Crystal	Symmetry	Case	Theory	Remark	Result	lab value
SnGa2GeS6	#43	-	PBE0	-	a 7.241 Å; lattice parameter b 45.620 Å; c-axis lattice parameter 11.980 Å	a = 7.229, b = 45.366, c = 11.607 Å (298 K, diffraction, on the paper's own axes)
CsSc(SeO3)2	Pnma	-	optB88-vdW	-	a 17.544 Å; lattice parameter b 5.670 Å; c-axis lattice parameter 6.886 Å	a = 17.48, b = 5.604, c = 6.992 Å (298 K, diffraction, on the paper's own axes)
zinc-blende InAs	F-43m	-	r²SCAN	-	atomic volume 28.5 Å³/atom	volume = 27.79 Å³/atom (diffraction)
TaPbSe2	#187	-	r2SCAN+rVV10	-	a 3.447 Å; c-axis lattice parameter 9.361 Å	a = 3.44, c = 9.35 Å (diffraction)
Cu2BaGeS4	#152	-	rVV10	-	atomic volume 22.4 Å³/atom	Cu2BaGeS4 (P31): volume = 21.65 Å³/atom (diffraction)
Heusler MnRh2Ge	#225	-	r2SCAN+D4	-	a 6.017 Å	a = 6.04 Å (L2_1 Heusler, X-ray powder diffraction)
KF	Fm-3m	-	r²SCAN	-	calculated VBM–CBM gap 6.91 eV	band gap = 10.9 eV
D022 Pd3Ta	-	-	r2SCAN+D3	-	atomic volume 14.9 Å³/atom	volume = 15.01 Å³/atom (diffraction)
hydroxyl topaz (Al2SiO6H2)	#62	-	r2SCAN0	-	calculated minimum direct energy gap 9.00 eV	-
Fe4O5	Cmcm	-	HSEsol	-	magnetization M 0.51 μB/atom	-
Cd4As2I3	#205	-	revPBE+D3	-	a 12.910 Å	a = 12.993 Å (single crystal, X-ray diffraction)
jamesonite (FePb4Sb6S14)	-	-	RPBE	it relaxed far from the starting structure	atomic volume 29.8 Å³/atom	volume = 24.14 Å³/atom (diffraction)
cubic CsSnCl3	Pm-3m	-	BEEF-vdW	-	calculated minimum direct energy gap 1.37 eV	band gap = 2.83 eV (cubic perovskite, powder, 300 K, UV-visible diffuse reflectance)
NdTe2	P4/nmm	-	HSEsol	-	ΔEf -1.49 eV atom⁻¹	-
MgTe2O5	#60	-	B3LYP	-	a 7.420 Å; lattice parameter b 10.831 Å; c-axis lattice parameter 6.051 Å	a = 7.239, b = 10.658, c = 5.988 Å (295 K, diffraction, on the paper's own axes)
stephanite (Ag5SbS4)	-	-	r2SCAN+D4	-	calculated VBM–CBM gap 1.07 eV	band gap = 1.62 eV (stephanite, powder, diffuse reflectance spectroscopy)
YNiGe3	Cmmm	-	r2SCANh	-	a 4.052 Å; lattice parameter b 21.446 Å; c-axis lattice parameter 4.079 Å	a = 4.054, b = 21.52, c = 4.062 Å (orthorhombic SmNiGe3-type, 300 K, Cmmm setting, powder x-ray diffraction with Si reference, on the paper's own axes)
hexagonal niobium disilicide	-	-	AM05	-	a 4.755 Å; c-axis lattice parameter 6.567 Å	a = 4.797 Å (hexagonal)
CuAu-type IrNb	-	-	RPBE	-	ΔEf -0.53 eV atom⁻¹	-
mercury thiochromite	#227	-	rev-vdW-DF2	-	atomic volume 19.3 Å³/atom	-
scandium(III) chloride	#148	-	HSE06+D3	-	calculated VBM–CBM gap 5.16 eV	-
hexagonal close-packed rhenium	-	-	PBE	-	atomic volume 14.9 Å³/atom	volume = 14.71 Å³/atom (diffraction)
SrSn2Se4	Fdd2	-	vdW-DF-cx	it relaxed far from the starting structure	a 20.826 Å; lattice parameter b 21.041 Å; c-axis lattice parameter 14.836 Å	a = 21.892, b = 21.893, c = 13.547 Å (293 K, diffraction, on the paper's own axes)
InGdBa2Se5	#36	-	r2SCAN+rVV10	-	a 4.289 Å; lattice parameter b 18.856 Å; c-axis lattice parameter 13.310 Å	a = 4.269, b = 18.79, c = 13.269 Å (153 K, diffraction, on the paper's own axes)
YGa	Cmcm	-	PET-OMATPES (a learned potential that was trained on r2SCAN), at its own relaxed structure and not DFT's	-	ΔEf -0.78 eV atom⁻¹	formation enthalpy = -140 kJ/mol (powder, high-temperature direct synthesis calorimetry)
In2SrAs2	#194	-	PBE	-	ΔEf -0.62 eV atom⁻¹	-
γ′-trinickel aluminide	-	-	revTPSS	-	m_spin(Ni) 0.30 μ_B	ordered moment = 0.075 μB (cubic Cu3Au type (L1_2), for Ni, magnetisation)
rhombohedral BFO	#161	-	revPBE+D3	-	incompressibility 109 GPa	bulk modulus = 100 GPa (powder, synchrotron XRD in a diamond anvil cell at room temperature)
scheelite-type NaIO4	I41/a	-	r2SCAN+D3	-	atomic volume 13.6 Å³/atom	volume = 14.18 Å³/atom (diffraction)
langasite-type catangasite	-	-	BEEF-vdW	-	atomic volume 12.9 Å³/atom	volume = 12.35 Å³/atom (diffraction)
β-ruthenium tetraphosphide	-	using the r²SCAN-relaxed structure	HSE06	-	calculated minimum direct energy gap 2.13 eV	band gap = 0.64 eV (h, triclinic, powder, 400 to 550 K, thermal gap, twice the resistivity activation energy, resistivity vs temperature)
tungsten(VI) oxytetrachloride	#79	-	PBE+D3	D3 may have made this false; the highest of several in any direction	ωLO(q → 0) 885 cm^-1	-